First-principles data

compound, symmetry, system, functional, remark, result, experimental value
RuO2 (ruthenium(IV) oxide), C2/m, -, PBEsol, -, density of states N(E) averaged over approximately EF ± 0.2 eV 0.535 states/eV per atom, -
CoErC, P4_2/mmc, -, PBEsol, doubtful, density of states N(E) averaged over approximately EF ± 0.2 eV 1.919 states/eV per atom; spin polarisation near the Fermi level -75.83 %, -
MoTaC2, P-6m2, +2.25% shear strain between [0001] and [11-20], LAK, -, density of states N(E) averaged over approximately EF ± 0.2 eV 0.502 states/eV per atom; average vF 3.715 10⁵ m/s, -
ScGa, Pnma, -, r2SCAN-L, -, density of states N(E) averaged over approximately EF ± 0.2 eV 0.768 states/eV per atom, -
rock-salt indium antimonide, Fm-3m, at 1 GPa, r2SCAN+D3(BJ), -, density of states N(E) averaged over approximately EF ± 0.2 eV 0.593 states/eV per atom; average vF 9.927 10⁵ m/s, -
Cd4PbS3Te2, I4/mmm, -, r2SCAN, -, density of states N(E) averaged over approximately EF ± 0.2 eV 0.124 states/eV per atom, -
MnLiAs, P4/nmm, -, PBEsol, not the ground state, density of states N(E) averaged over approximately EF ± 0.2 eV 0.480 states/eV per atom; spin polarisation near the Fermi level -52.62 %; highest spin moment of any atom 2.694 Bohr magnetons; MAE per atom (> 0 for easy axis) -0.119 meV per atom; uniaxial magnetocrystalline anisotropy constant Ku (positive for easy axis) -1.434 MJ/m³; orbital contribution to the magnetic moment of the most magnetic element 0.022 Bohr magnetons, "MnLiAs (tetragonal, antiferromagnetic, P4/nmm): ordered moment = 3.72 μB (for Mn, 1.6 K, neutron powder diffraction)"
Zr2GeAs3, P-4m2, -, r2SCAN, -, density of states N(E) averaged over approximately EF ± 0.2 eV 0.306 states/eV per atom, -
Ir2NbTiY, I-4m2, -, PBEsol, -, density of states N(E) averaged over approximately EF ± 0.2 eV 0.670 states/eV per atom; G_VRH 50.53 GPa; VRH-averaged elastic modulus E 137.9 GPa; elastic stiffness constant C11 239.6 GPa; elastic stiffness constant C12 124.9 GPa; elastic stiffness constant C13 138.9 GPa, -
Au4PtSc5, P4/mmm, -, SCAN+rVV10, -, density of states N(E) averaged over approximately EF ± 0.2 eV 0.553 states/eV per atom, -
Hg2ZnSSe2, P3m1, -, MS-B86bl, -, density of states N(E) averaged over approximately EF ± 0.2 eV 0.436 states/eV per atom, -
IrPtGeSi, Pm, -1.5% biaxial strain in the (010) plane, r2SCAN+rVV10, -, density of states N(E) averaged over approximately EF ± 0.2 eV 0.138 states/eV per atom, -